Calculated properties

Compound & Space group & Functional & Atomic volume [Å3/atom] & observed \\
\hline
KLiICl & P3m1 & r2SCAN+rVV10 & 33 & - \\
Tl$_{2}$Cu$_{2}$GeTe$_{4}$ & Fmm2 & r2SCAN+rVV10 & 27 & - \\
V$_{2}$CoPt & P4/mmm & r²SCAN & 13 & - \\
BaTiCuAs2 & I-4m2 & r²SCAN & 23 & - \\
Ba$_{2}$Pt$_{3}$AuGe$_{4}$ & P$\bar{4}$m2 & r²SCAN & 21 & - \\
Sb$_{2}$SeS$_{2}$ & C2/m & r2SCAN+rVV10 & 27 & - \\
Y$_{2}$Ir$_{3}$Al$_{5}$ & Cmc2$_{1}$ & r²SCAN & 18 & - \\
Ba2OTe & Cmcm & r2SCAN+rVV10 & 33 & Ba2OTe (P4/nmm): volume 31.49 Å³/atom (200 K, diffraction) \\
C14 Laves phase NbCo$_{2}$ & - & r²SCAN & 13 & NbCo2 (Fd-3m): volume 12.95 Å³/atom (diffraction) \\
Zr6IrPt & I4/mmm & r²SCAN & 20 & - \\
YAgAl & P$\bar{6}$2m & r²SCAN & 21 & - \\
Al1 Bi3 Hf2 & P$\bar{4}$m2, #115 & r²SCAN & 24 & - \\
MgFeSnO$_{4}$ & Imma & r2SCAN+U & 12 & - \\
CsAgCo$_{2}$Cl$_{8}$ & P1 & r2SCAN+U+rVV10 & 26 & - \\
Ti$_{3}$AuC & P2$_{1}$/m & r²SCAN & 15 & - \\
chlorosodalite (Na$_{4}$Al$_{3}$Si$_{3}$O$_{12}$Cl) & - & r²SCAN & 15 & volume 15.27 Å³/atom (331 K, diffraction) \\
RbLiZrTe$_{3}$ & P2$_{1}$/m & r2SCAN+rVV10 & 33 & - \\
ZrRu4Ga3 & R-3m & r²SCAN & 14 & - \\
YCrC$_{2}$ & P6$_{3}$/mmc & r²SCAN & 12 & - \\
LaCoIn$_{2}$Bi & P4/mmm & r2SCAN+rVV10 & 25 & - \\
Cs$_{3}$CuHg$_{2}$F$_{9}$ & C2/m & r2SCAN+U & 18 & - \\
Ba$_{4}$RhO$_{6}$ & I4/mmm & r²SCAN & 18 & - \\
L11 NiCu & - & r²SCAN & 11 & - \\
FrAg$_{2}$CuSe$_{2}$ & C2/m & r2SCAN+rVV10 & 32 & - \\